Calculated properties

SrCdSn2O6 [R3] was studied in r2SCAN meta-GGA, where its effective mass of electrons equals 0.25 m₀. In the lab, Tl3V5O14 (P31m) shows a volume of 15.29 Å³/atom (296 K, diffraction). Tl3V5O14 [P31m] was studied in r2SCAN meta-GGA, where its average volume per atom equals 16 Å^3/atom.